{"compound": "TaWN2", "space_group": "Pmm2", "system": "+0.75% biaxial strain in the (001) plane", "method": "MACE-MPA-0 (machine-learned potential)", "mean atomic volume [Å³ per atom]": 10}
{"compound": "SnSi3C4", "space_group": "P-43m", "system": "-2.4% uniaxial strain along [111]", "method": "MACE-MPA-0 (machine-learned potential)", "mean atomic volume [Å³ per atom]": 12}
{"compound": "O6Pb2TiZr", "space_group": "P4/mmm, No. 123", "method": "SevenNet-l3i5 (machine-learned potential)", "mean atomic volume [Å³ per atom]": 14}
{"compound": "CoFeNi", "space_group": "Imm2, No. 44", "system": "ε_biax = +2% in the (001) plane", "method": "DFT-PBE", "mean atomic volume [Å³ per atom]": 11}
{"compound": "Sn2Si6C7Ge", "space_group": "P3m1", "system": "-2% biaxial strain in the (0001) plane", "method": "PET-MAD-S 1.6 (machine-learned potential)", "mean atomic volume [Å³ per atom]": 12}
{"compound": "Ge3Ni4Pt3Si", "space_group": "P3m1, No. 156", "system": "ε_biax = -0.8% in the (0001) plane", "method": "DFT-PBEsol", "mean atomic volume [Å³ per atom]": 14}
{"compound": "O4V2Zn", "space_group": "I41/amd, No. 141", "method": "DFT-PBE", "mean atomic volume [Å³ per atom]": 11, "measured": "O4V2Zn (Fd-3m): volume = 10.62 Å³/atom (diffraction)"}
{"compound": "GaIn2P4Y", "space_group": "Pmm2, No. 25", "method": "DFT-PBE", "mean atomic volume [Å³ per atom]": 21}
{"compound": "Ag3CuSn2", "space_group": "Immm, No. 71", "method": "DFT-PBEsol", "mean atomic volume [Å³ per atom]": 19}
{"compound": "AlAu6F12Ga", "space_group": "R-3m, No. 166", "method": "MACE-MPA-0 (machine-learned potential)", "mean atomic volume [Å³ per atom]": 15}
{"compound": "HfNbO4", "space_group": "P21/c", "method": "DFT-PBE", "mean atomic volume [Å³ per atom]": 12}
{"compound": "S4Sn3Te4Ti", "space_group": "C2/m, No. 12", "method": "MACE-MPA-0 (machine-learned potential)", "mean atomic volume [Å³ per atom]": 28}
{"compound": "Be4S7Te", "space_group": "F-43m, No. 216", "method": "DFT-PBE", "mean atomic volume [Å³ per atom]": 20}
{"compound": "AgAlTe2", "space_group": "Amm2, No. 38", "method": "DFT (LDA)", "mean atomic volume [Å³ per atom]": 26, "measured": "AgAlTe2 (I-42d): volume = 29.31 Å³/atom (diffraction)"}
{"compound": "Fe2PdPt", "space_group": "P4/mmm, No. 123", "method": "MACE-MPA-0 (machine-learned potential)", "mean atomic volume [Å³ per atom]": 14}
{"compound": "TaNbMo2Al12", "space_group": "Pmmm", "system": "-1.5% biaxial strain in the (001) plane", "method": "PET-OMat-S (machine-learned potential)", "mean atomic volume [Å³ per atom]": 15}
{"compound": "Al4C4LuY", "space_group": "P4/m, No. 83", "method": "DFT-PBEsol", "mean atomic volume [Å³ per atom]": 15}
{"compound": "Co2NiPt", "space_group": "P3m1, No. 156", "system": "-0.8% [1-100] uniaxial strain", "method": "EAM (force field)", "mean atomic volume [Å³ per atom]": 12}
{"compound": "BaO6SrTi2", "space_group": "Pmm2, No. 25", "method": "rigid-ion Morse (force field)", "remark": "doubtful", "mean atomic volume [Å³ per atom]": 12}
{"compound": "SnGeSi2O8", "space_group": "Pm", "system": "+0.8% uniaxial strain along [001]", "method": "DFT-PBEsol", "mean atomic volume [Å³ per atom]": 9}
{"compound": "periclase (MgO)", "method": "r2SCAN+D3(BJ)", "mean atomic volume [Å³ per atom]": 9, "measured": "volume = 9.31 Å³/atom (296 K, diffraction)"}
{"compound": "WS2", "space_group": "P63/mmc", "system": "+1.5% uniaxial strain along [1-100]", "method": "DFT (LDA)", "mean atomic volume [Å³ per atom]": 17, "measured": "unstrained WS2 (P63/mmc): volume = 17.68 Å³/atom (diffraction)"}
{"compound": "hexagonal-diamond Ge", "space_group": "P63/mmc, No. 194", "system": "ε_biax = +3.6% in the (0001) plane", "method": "SevenNet-l3i5 (machine-learned potential)", "mean atomic volume [Å³ per atom]": 25, "measured": "unstrained Ge (Fd-3m): volume = 22.63 Å³/atom (diffraction)"}
{"compound": "α-GeSe", "space_group": "Pnma", "method": "r2SCAN+rVV10", "mean atomic volume [Å³ per atom]": 24, "measured": "volume = 22.91 Å³/atom (diffraction)"}